Task: estimate the AM05 result for orthorhombic ordered Zr0.25Hf0.75C in Pmmm.
Answer: density of states within about 0.2 eV of the Fermi level 0.142 states/eV per atom

Task: estimate the r²SCAN result for orthorhombic ordered Cs0.25Rb0.5K0.25H in Cmmm (remark: without LO-TO splitting).
Answer: top optical phonon 747 cm⁻¹

Q: What does evGW@r2SCAN give for half-Heusler SnPdZr (+2% biaxial strain in the (111) plane)?
A: The theoretical smallest direct gap is 1.586 eV.

Task: estimate the r²SCAN result for orthorhombic ordered In0.4Al0.6As0.6P0.4 in Imm2 (at 6 GPa).
Answer: volume 22.3 Å³ per atom

Q: What does HSE03 give for trigonal ordered Cs0.5Li2.5Bi in P3m1?
A: The theoretical band gap is 0.19 eV.

Task: estimate the DSH result for Rb4KH5 in R-3m.
Answer: theoretical band gap 5.86 eV

Task: estimate the HSEsol result for Ag2O in Cmcm.
Answer: volume 15.5 Å³ per atom
Measurements on Ag2O (Pn-3m) find a volume of 17.98 Å³/atom (diffraction).

Q: What does PBEsol give for trigonal strontium palladium platinum oxide Sr2PdPtO6 in P312?
A: The hole mass (harmonic mean over directions) is 2.377 m_e, the shear modulus (Hill average) is 41.99 GPa, the Young's modulus (Hill average) is 110.2 GPa, the highest zone-centre vibration of the computed cell is 620.9 cm⁻¹, the energy of mixing from SrPdO3 and SrPtO3 in the P6322 structure is -2.322 meV/atom and the Poisson's ratio (Hill average) is 0.312.

Task: estimate the HSE06 result for CaAg3Ga2 in Cmmm (+1% biaxial strain in the (001) plane).
Answer: volume 20.3 Å³ per atom

Q: What does r²SCAN give for CdZn3Te3S in Amm2?
A: The hole mass (harmonic mean over directions) is 0.259 m_e, the highest zone-centre vibration of the computed cell is 267.1 cm⁻¹ and the energy of mixing from CdZn3S4 and CdZn3Te4 in the Amm2 structure is 15.48 meV/atom.

Task: estimate the PBEsol result for tetragonal intermetallic AgY4Ga3 in P4/mmm.
Answer: density of states within about 0.2 eV of the Fermi level 0.581 states/eV per atom, shear modulus (Hill average) 37.23 GPa, Young's modulus (Hill average) 95.60 GPa, elastic constant C11 130.2 GPa, elastic constant C12 29.27 GPa and elastic constant C13 60.13 GPa

Task: estimate the r²SCAN result for tetragonal intermetallic Ta2W2Ti in I4mm.
Answer: energy of formation -0.01 eV per atom